| Compound | Space group | Case | Method | Remark | Result | lab value |
|---|---|---|---|---|---|---|
| Sc₃GaO₆ | R3, rhombohedral | - | GGA-PBE | - | V/N 11 Å³ per atom | - |
| RuCuAl | F-43m, cubic | - | PET-MAD-S 1.6 (machine-learned potential) | - | V/N 15 Å³ per atom | - |
| SnO₂ | - | two-dimensional structure | PBE+D3(BJ) | - | CBM depth below vacuum 5.7 eV | - |
| CuZr | Pm-3m, cubic | - | GGA-PBEsol | - | electronic density of states near the Fermi level (within about 0.2 eV) 1.319 states/eV per atom; mean Fermi velocity ⟨vF⟩ 3.099 10⁵ m/s; spin polarisation near the Fermi level -3.99 %; relative total energy (Cm phase taken as zero) 36.69 meV atom⁻¹ | - |
| ZrNCl | - | two-dimensional structure, -0.75% uniaxial strain in its plane, at right angles to a shortest lattice vector | PBE0@PBE | - | theoretical smallest valence-to-conduction band gap at the same k-point 4.109 eV | - |
| ordered Ge₀.₅Si₄.₅C | P3m1, trigonal | +0.75% biaxial strain in the (0001) plane | optB86b-vdW | - | electronic density of states near the Fermi level (within about 0.4 eV) 0.085 states/eV per atom | - |
| Sc₃In₃GaN₇ | R3m, rhombohedral | +0.75% biaxial strain in the (0001) plane | GGA-PBEsol | - | lattice parameter a 3.224 Å; c 54.43 Å; ρ_calc 6.581 g cm⁻³; avg. NN distance rNN 2.250 Å; minimum first-shell distance around Ga 2.190 Å; maximum first-shell bond length around gallium 2.194 Å | - |
| LaMnCuIr2As12 | P-1 | - | GGA-PBE | - | ρ_calc 8.025 g cm⁻³; avg. NN distance rNN 2.480 Å; lattice parameter a 7.415 Å; b 7.456 Å; c 7.465 Å; average of the 6 shortest interatomic distances from the Cu site 2.504 Å | - |
| RuSe₂ | Pa-3, cubic | at 6 GPa | r2SCAN meta-GGA | - | theoretical Eg 0.5 eV | RuSe2 (Pa-3) at ambient pressure: band gap 0.9 eV |
| Nb3Ga | Pm-3m | - | DFT-LDA | doubtful: it includes the strain energy of another functional's geometry | formation energy -0.1 eV per atom | - |
| AgInW₂O₈ | P2/c, monoclinic | -2.4% biaxial strain in the (001) plane, other dimensions held | LAK | - | theoretical Eg 2.1 eV | AgInW2O8 (P2/c): band gap 3.12 eV (nanostructure, UV-vis diffuse reflectance) |
| ordered ZrS₁.₅Se₀.₅ | P3m1, trigonal | - | PET-OMat-S (machine-learned potential) | doubtful: it includes the strain energy of another functional's geometry | formation energy -1.5 eV per atom | - |
| 3C-SiC | F-43m | +4.5% shear strain between [001] and [110] | DFT-LDA | - | strain energy 16.15 meV atom⁻¹; shear stress σs 11.34 GPa | - |
| ordered AlTe₀.₅Se₀.₅ | P-6m2, hexagonal | - | rSCAN | - | me* 0.56 m₀ | - |
| ordered Na₀.₅Li₀.₅BO₂ | I-4, tetragonal | at 4.5 GPa | GGA-PBE | - | theoretical smallest valence-to-conduction band gap at the same k-point 7.054 eV | - |
| LiNiP₂O₇ | C2, monoclinic | +1.6% biaxial strain in the (100) plane, other dimensions held | r2SCAN meta-GGA | - | net spin moment 0.1 μB/atom | - |
| Zr₂Si₃C₃Sn₂ | R3m, rhombohedral | - | PET-OMat-S (machine-learned potential) | - | V/N 17 Å³ per atom | - |
| CuAu-ordered In₀.₅Ga₀.₅P | - | - | GGA-PBE | - | C33 104.3 GPa; C44 49.96 GPa | - |
| CoNiF₄ | Cmmm, orthorhombic | - | GGA-PBEsol | - | theoretical Eg 0.3 eV | - |
| Zr₂N₂O | I4/mmm, tetragonal | - | GGA-PBEsol | doubtful | me* 0.32 m₀ | - |
| TiHf | Pmm2 | +1% uniaxial strain along [100] | GGA-PBEsol | - | electronic density of states near the Fermi level (within about 0.2 eV) 0.918 states/eV per atom; strain energy 1.162 meV atom⁻¹; uniaxial stress (tension positive) 2.098 GPa | - |
| WGeSi | I4mm, tetragonal | - | GGA-PBE | - | lattice parameter a 3.287 Å; c 8.084 Å; ρ_calc 10.82 g cm⁻³; avg. NN distance rNN 2.648 Å; minimum first-shell distance around Ge 2.646 Å; maximum first-shell bond length around germanium 2.711 Å | - |
| ScAl₂N₃ | Cm, monoclinic | +2.4% uniaxial strain along [100] | GGA-PBE | - | theoretical Eg 3.5 eV | - |
| LaCrGe₃ | P6₃/mmc, hexagonal | +3% biaxial strain in the (11-20) plane | r2SCAN meta-GGA | - | net spin moment 0.4 μB/atom | unstrained LaCrGe3 (hexagonal, P63/mmc): saturation moment per atom 0.25 μB |